1. BaCd2P2 in P-3m1, -1.6% biaxial strain in the (0001) plane: DFT (PBE) a-axis length 4.380 angstrom, unit-cell edge length c 7.680 angstrom, density 5.520 g/cm^3, average nearest-neighbor distance 2.772 angstrom, shortest Ba nearest-neighbour distance 3.246 angstrom, maximum distance from Ba to its first-shell neighbors 3.246 angstrom [expt.: unstrained BaCd2P2 (P-3m1): a = 4.402 Å (powder, Guinier X-ray diffraction)]
2. ferroelectric orthorhombic HfO2, +3% biaxial strain in the (001) plane: DFT (PBEsol) a-axis length 5.361 angstrom, unit cell dimension b 5.148 angstrom, unit-cell edge length c 4.937 angstrom, density 10.26 g/cm^3, average nearest-neighbor distance 2.070 angstrom, shortest O nearest-neighbour distance 2.051 angstrom [expt.: unstrained HfO2 (phase not stated): density 10.01 g/cm³]
3. Al2TaNbO8 in Cm: DFT (LDA) (remark: doubtful) effective mass of electrons 2.71 m_e
4. LiCdAuSn in F-43m: PET-OMat-S (machine-learned potential) C11 46.45 GPa, C12 53.99 GPa, C44 16.11 GPa
5. MoZr4N5 in Immm: vdW-DF-cx N(E) within ~0.2 eV of EF 0.441 states/eV per atom
6. PtAl3 in R-3m, on the lattice of NiAl3: DFT (r2SCAN) N(E) within ~0.2 eV of EF 0.284 states/eV per atom, average Fermi velocity 7.977 10⁵ m/s
7. Cs3Rb3O2Br2 in Fmmm, +3% biaxial strain in the (001) plane: DFT (PBE) cell volume per atom 40 Å^3/atom
8. Mn2Fe2Co10NiPd in I4/mmm, -1% biaxial strain in the (001) plane: DFT (PBEsol) cell volume per atom 11 Å^3/atom
9. Pb3Sn2TiO9 in Pm, +1.6% biaxial strain in the (001) plane: DFT (PBEsol) maximum distance from Pb to its first-shell neighbors 2.718 angstrom, lattice strain perpendicular to the (001) planes -1.289 %
10. Ti2Zr3Al in R32: PET-OMat-S (machine-learned potential) K0 91 GPa
11. Co4GaAlO7 in P63/mmc: DFT (r2SCAN) calculated band gap on the k-point mesh, which may exceed the true gap (0 if below 0.1 eV) 0.74 eV
12. EuAl2Si2 in P-3m1: DFT (PBE) total magnetic moment per atom 1.4 μ_B/atom [expt.: saturation moment per atom 1.4 μB (single crystal, in a saturating field, 2 K, SQUID magnetisation)]
13. β-Si3N4, -2% biaxial strain in the (10-10) plane: PW91 effective mass of electrons 0.67 m_e [expt.: Si3N4 (amorphous): electron mass 0.5 m_e (film, approximate value)]
14. hcp Nb in P63/mmc: DFT (PBE) cell volume per atom 19 Å^3/atom [expt.: Nb (Im-3m): volume 18.56 Å³/atom (diffraction)]
15. ordered ZnS0.5Te0.5 in P-4m2, -2% biaxial strain in the (001) plane: HSE06@PBE calculated band-gap energy 1.7 eV [expt.: unstrained ZnS0.5Te0.5 (alloy): band gap 2.36 eV]
16. ordered Sn0.5Si0.5O2 in Pmmm, at 20 GPa: DFT (PBE) effective mass of electrons 0.30 m_e
17. HfN in P63/mmc: DFT (PBEsol) density 14.04 g/cm^3, a-axis length 3.124 angstrom, unit-cell edge length c 5.386 angstrom, avg. NN distance at the Hf site (6 neighbors) 2.251 angstrom [expt.: HfN (cubic, Fm-3m): density 13.84 g/cm³ (theoretical)]
18. Ba2YTaO6 in P4/mmm: HSEsol calculated minimum vertical band gap 4.020 eV [expt.: Ba2YTaO6 (Fm-3m): band gap 4.6 eV (powder, diffuse reflectance)]
19. AuGaSSe in I212121: PW91 cell volume per atom 24 Å^3/atom
20. In7P5As2 in Imm2, Imm2 order with 29% unlike pairs: HSE06+D3(BJ) calculated band-gap energy 1.1 eV
21. In4As3P in P-43m, +1.6% biaxial strain in the (001) plane: DFT (PBE) (remark: doubtful: differences from other cells or methods may come from unequal k-meshes, smearings or other settings) wavenumber of the lowest-lying optical phonon at the Brillouin zone centre (negative if imaginary) 51.76 1/cm
22. CoZnO3 in R-3, +1% uniaxial strain along [0001], other dimensions held: PW91 calculated band-gap energy 0.0 eV
23. ordered AlP0.75As0.25 in Amm2, on the lattice of Ga4P3As: DFT (PBE) average nearest-neighbor distance 2.397 angstrom, avg. NN distance at the Al site (4 neighbors) 2.410 angstrom
24. Bi2O2S in I4/mmm: PBE+D3(BJ) calculated band-gap energy 0.7 eV